| crystal | space group | case | measured | functional | remark | result |
|---|---|---|---|---|---|---|
| Nb5Ga4 | P63/mcm | - | volume 16.60 Å³/atom (diffraction) | LDA | - | V/N 15.8 A^3/atom |
| CaRh3Ga2 | P6/mmm | - | - | r²SCAN | - | V/N 17.1 A^3/atom |
| cubic Cu<sub>2</sub>ZrSn | Fm-3m | (110) facet | - | r²SCAN | - | work function 4.56 eV |
| monoclinic In<sub>2</sub>ZrSe<sub>3</sub> | P2<sub>1</sub>/m | - | - | HSE | - | calculated minimum vertical gap between the valence and conduction bands 0.47 eV |
| delafossite CuAlO2 | R-3m | interstitial Cd | - | the study of a defect in DD-RSH-CAM (with r²SCAN's lattice and size correction) | - | donor level below the CBM (DD-RSH-CAM) 1.46 eV; deepest defect level from the nearest band edge (DD-RSH-CAM) 2.16 eV |
| Zr5Sb3 | P63/mcm | - | - | r²SCAN+rVV10 | the magnetic order is undecided | largest atomic magnetic moment 0.22 Bohr magnetons; volume magnetization μ<sub>0M</sub> 0.09 T; abs((N_↑ − N_↓)/(N_↑ + N_↓)) at E<sub>F</sub> 22 %; ferromagnetic stabilization energy relative to the lowest competing magnetic order 2 meV per magnetic atom |
| rhombohedral Sr<sub>2</sub>Pt<sub>3</sub> | R-3m | - | - | r²SCAN | - | formation energy per atom -0.78 eV atom⁻¹ |
| Fe2P-type Pt<sub>2</sub>Ge | - | - | - | r²SCAN | - | volumetric mass density 16.55 g/cm³; energy relative to competing phases 69 meV per atom; energy of cohesion 5.44 eV atom⁻¹; total density of states (TDOS) at E<sub>F</sub> 0.19 per eV per atom |